Simulation summary

PBEsol predicts that CoNi₃Ge₂Si₂ [P4mm] (+0.8% uniaxial strain along [001]) has an average volume per atom of 12 Å³ per atom.
MACE-MPA-0 (machine-learned potential) gives FePtPd2 [Fm-3m] an average volume per atom of 15 Å³ per atom.
SevenNet-l3i5 (machine-learned potential) gives VTi₂Si₆ [Fmmm] an average volume per atom of 14 Å³ per atom.
PBEsol gives ordered In₀.₅Ga₀.₅N [P3m1] (+4.5% biaxial strain in the (0001) plane) an average volume per atom of 14 Å³ per atom.
PET-MAD-S 1.6 (machine-learned potential) gives ordered Ga₀.₅Al₀.₅ [P3̄m1] (+2.4% biaxial strain in the (0001) plane) an average volume per atom of 17 Å³ per atom.
SevenNet-0 (machine-learned potential) gives wurtzite CdTe (-2% biaxial strain in the (0001) plane) an average volume per atom of 36 Å³ per atom. When unstrained CdTe (F-43m) is measured, the volume is 34.01 Å³/atom (diffraction).
PBEsol predicts that normal spinel MgIn₂S₄ has an average volume per atom of 22 Å³ per atom. When MgIn2S4 (Fd-3m) is measured, the volume is 21.80 Å³/atom (diffraction).
PBE gives RuPt2NiGe4 [Pm] (-4.5% uniaxial strain along [010]) an average volume per atom of 16 Å³ per atom.
PBEsol predicts that ordered Zn₂Ge₀.₅Si₀.₅O₄ [P3m1] has an average volume per atom of 11 Å³ per atom.
PET-OMat-S (machine-learned potential) predicts that ordered InP₀.₅As₀.₅ [P4̄m2] (+0.75% uniaxial strain along [001]) has an average volume per atom of 28 Å³ per atom.
GFN1-xTB (tight binding) gives ordered Hf₀.₂₅Zr₀.₇₅S₀.₅Se₁.₅ [Pm] (remark: doubtful: it relaxed to a cell whose proportions differ from the given one's by over 8%) an average volume per atom of 24 Å³ per atom.
PET-OMAD-S (machine-learned potential) gives ordered Al₀.₂Sc₀.₈N [R3̄m] an average volume per atom of 11 Å³ per atom.
PBE+D3(BJ) gives CdSnO2 [Pmm2] an average volume per atom of 17 Å³ per atom.
PET-MAD-S 1.6+D3(BJ) (machine-learned potential) gives In₄Al₂N₄AsP [Cm] an average volume per atom of 17 Å³ per atom.
PBEsol predicts that LiAs [P4/mmm] has an average volume per atom of 16 Å³ per atom. As measured, LiAs (P21/c) has a volume of 18.01 Å³/atom (diffraction).
vdW-DF predicts that Ag2Au2TeSe [Amm2] has an average volume per atom of 28 Å³ per atom.
PBE gives BeZnO₂ [Pmn2₁] (-1% biaxial strain in the (001) plane) an average volume per atom of 9 Å³ per atom.
r²SCAN+rVV10 gives Pt an average volume per atom of 15 Å³ per atom. Experiment gives Pt (Fm-3m) a volume of 15.09 Å³/atom (diffraction).
PBE gives PdPt₃Ge₄ [Pm] (+2.25% biaxial strain in the (010) plane) an average volume per atom of 17 Å³ per atom.
PBEsol predicts that Sn₂GeC [P4̄m2] (+1% biaxial strain in the (001) plane) has an average volume per atom of 22 Å³ per atom.
PBEsol predicts that SiWO₅ [Pm] has an average volume per atom of 13 Å³ per atom.
spline MEAM (force field) predicts that R8 Si [R-3] (remark: doubtful: this method may have relaxed the cell to another structure than the given one) has an average volume per atom of 17 Å³ per atom. When Si (Fd-3m) is measured, the volume is 20.02 Å³/atom (298 K, diffraction).
PBEsol predicts that orthorhombic NbPO₅ (+2% uniaxial strain along [100]) has an average volume per atom of 15 Å³ per atom. In experiments on unstrained NbPO5 (Pnma), the volume is 14.25 Å³/atom (diffraction).
r²SCAN predicts that Cd₃SSeTe [P3m1] has an average volume per atom of 30 Å³ per atom.